[HSE06] chalcopyrite CuAlS2 [#122]: HSE06 BTE lattice thermal conductivity κ_L in the best-conducting direction at room temperature = 6.12 W m-1 K-1, HSE06 isotope effect P = κ_pure/κ_nat − 1 on the lattice thermal conductivity at room temperature = 0.35 %
[phonons alone in PBEsol, with the spins held in order, at 300 K] CaCo2As2 [I4/mmm]: electron mean free path due to electron-phonon scattering at room temperature = 6.45 nm, phonon contribution to the electrical resistivity at room temperature = 24.42 μΩ cm
[r2SCAN] MgCd3S4 [#31], temperature: 300: largest eigenvalue of κ_lat (r2SCAN, phonon BTE, T = 300 K) = 7.35 W m-1 K-1, average LTC at room temperature excluding isotope scattering, from r2SCAN Boltzmann transport calculations = 7.17 W m-1 K-1, four-phonon scattering rate of heat-carrying phonons normalized to their total rate at room temperature (Boltzmann equation, r2SCAN functional) = 21.0 %, phonon MFP at 50% of cumulative κ_L at room temperature from the Boltzmann transport equation with r2SCAN = 160.1 nm, κ_ph,a (300 K, r2SCAN BTE) = 6.85 W m-1 K-1, κ_lat,b (300 K, BTE, r2SCAN) = 6.68 W m-1 K-1
[r2SCAN] YInO3 [P63cm], temperature: 300, carriers: electrons, doping: 19: n-type power factor anisotropy at room temperature (AMSET, best-axis peak over worst-axis value at the same doping) = 1.1, ZT at optimal n-type doping (T = 300 K, assumed κ_L) = 0.10, electron deformation potential = 2.8 eV, electronic relative permittivity ε_el provided to AMSET = 4.1, static relative permittivity supplied to AMSET = 12.7, effective PO phonon energy ħω_PO = 64 meV
[r2SCAN+rVV10] CdAlSbSe [R3m], (01-18) surface: surface formation energy = 0.6 J/m^2
[r2SCAN+U] Ge2VO6 [#15]: heat of formation = -2.0 eV atom⁻¹
[HSE06] Mn2Ge3O8 [#12], temperature: 300: HSE06-BTE ratio of four-phonon to total scattering for heat-conducting modes at room temperature = 5.0 %, phonon mean-free-path at a normalised accumulated thermal conductivity of 0.5 at room temperature (Peierls–Boltzmann equation, HSE06) = 47.5 nm
[r2SCAN+rVV10, for the best-conducting or the mean polarisation] TlSn2Se3 [#164] (remark: above a zero of ε1 at 1.01 eV that is too damped to count): lowest plasmon energy for the most conductive or the average polarisation = 14.94 eV
[HSE06] YBi(PO4)2 [#119]: net spin moment = 0.0 μB per atom
[r2SCAN+U with independent particles and r2SCAN+U's gap, at 589 nm] Tl2Cu3(SeO3)6 [#2]: birefringence at 589 nm (if below the direct band gap) = 0.407, refractive index n at 589 nm (below the direct band gap) = 2.36
[r2SCAN+rVV10] PbS [#62]: average volume per atom = 26 Å³ per atom [experiment: PbS (Fm-3m): volume 25.86 Å³/atom (120 K, diffraction)]
[DD-RSH-CAM with spin-orbit coupling] AlGeTe3 [#148]: computed excess of the smallest direct bandgap over the fundamental bandgap at the DD-RSH-CAM level = 0.03 eV